Simulation summary

## Ta5Nb3C2N2 in Pm
PET-OMat-S (machine-learned potential) results
incompressibility: 233 GPa

## ferruccite (sodium tetrafluoroborate), (001) surface, 10.4 Å thick film
PBE+D3(BJ) results
calculated Eg: 7.89 eV

## tetragonal LaPtNiSi2 in I4mm, (100) surface, 6.3 Å thick film
PBEsol results
electronic density of states near the Fermi level (within about 0.2 eV): 0.812 states/eV per atom

## B1 potassium chloride
r2SCAN results
mean atomic volume: 31.1 Å3/atom
experimental value: volume 31.15 Å³/atom (diffraction)

## tetragonal PbSbO2Br in I4mm, (100) surface, 3.9 Å thick film
HSE06 results
electron affinity: 2.87 eV

## orthorhombic nickel germanide in Pnma, (100) surface, 10.6 Å thick film
PBEsol results
average nearest-neighbor distance ⟨dNN⟩: 2.342 Å
height difference between the highest and lowest nuclei in the film: 9.865 Å
shortest nearest-neighbor distance: 2.304 Å

## orthorhombic RuPtAuCu in Pmm2, (110) surface, 6.7 Å thick film
PBE results
calculated Eg: 0.00 eV

## rhombohedral BiSbSeS2 in R3m
PET-OMat-S+D3(BJ) (machine-learned potential) results
elastic stiffness constant C44: 19.58 GPa
maximum phonon frequency at Γ (simulation cell): 256.9 1/cm
mixing enthalpy with respect to R3m BiSbS3 and R3m BiSbSe3: -9.888 meV per atom

## zinc-blende CdSe in F-43m
Stillinger-Weber (force field) results
mean atomic volume: 27.7 Å3/atom
experimental value: CdSe (P63mc): volume 28.05 Å³/atom (diffraction)

## In4Te2SeS in P3m1, neutral S-on-Se antisite, 32-atom cell
HSE06@PBE results
calculated max. energy gap near EF: 0.441 eV
calculated energy gap between occupied and unoccupied states: 0.441 eV

## perovskite KNiF3 in Pm-3m, Cd substituting for Ni, 1 in 6
SCAN results
cell spin magnetic moment: 2 Bohr magnetons
highest spin magnetic moment among all atomic sites: 1.746 Bohr magnetons

## monoclinic Hf6C5 in C2/m, (110) surface, 4.7 Å thick film
r2SCAN results
WF: 3.10 eV

## InAlPAs in P3m1, Si substituting for As, 1 in 9
PBE results
ΔE_sub: 1.44 eV

## tetragonal HfNbC2 in P4/mmm, Ti_Hf defect, on 1 of 8 sublattice sites
PBEsol results
unit-cell parameter a: 3.187 Å
c: 4.504 Å
⟨d⟩ from the doped site to its 6 NNs: 2.213 Å
volume change per atom: -1.135 %

## trigonal Ga2AlN2P in P3m1
PBE results
electronic density of states near the Fermi level (within about 0.4 eV): 0.064 states/eV per atom

## monoclinic Hf7TiC5 in Cm
SevenNet-l3i5 (machine-learned potential) results
GH: 83.41 GPa
E_VRH: 214.9 GPa
maximum phonon frequency at Γ (simulation cell): 657.5 1/cm
mixing enthalpy with respect to R-3m Hf8C5 and R-3m Ti8C5: 12.38 meV per atom
polycrystalline Poisson's ratio ν (Hill average): 0.288
longitudinal sound velocity vl (polycrystalline): 4.947 km/s

## trigonal GeSi5 in P3m1, neutral v_Si defect (site 4 of 10), 48 atoms per supercell
GFN1-xTB (tight binding) results
calculated max. energy gap near EF: 0.497 eV
calculated energy gap between occupied and unoccupied states: 0.497 eV

## hexagonal In2Bi in P-6m2, (11-20) surface, 10.9 Å thick film
r2SCAN results
electronic density of states near the Fermi level (within about 0.2 eV): 0.442 states/eV per atom

## TiGeSi2N4O2 in P1
PBEsol results
remark: doubtful
electron effective mass: 1.42 m0

## rhombohedral ordered Sn0.5Ge0.5S0.5Te0.5 in R3m, neutral Ge_Sn defect, 28 atoms per supercell
r2SCAN results
calculated max. energy gap near EF: 0.549 eV
calculated energy gap between occupied and unoccupied states: 0.549 eV

## Sn3S3Te2Se, sheet
PBEsol results
remark: doubtful: it includes the strain energy of another functional's geometry
mixing enthalpy ΔH_mix with respect to SnSSe and SnSTe in the same 2D structure: 1.631 meV per atom

## PbGeSi6C6Sn2 in Pm, sheet, 1 layer
PBEsol results
remark: doubtful
WF: 3.77 eV

## monoclinic AlIn3Ga2P2Sb4 in C2
PET-MAD-S 1.6 (machine-learned potential) results
E_form: -0.27 eV per atom

## Ga2TeSe, sheet
PBE+D3(BJ) results
remark: doubtful
VBM depth below vacuum: 5.57 eV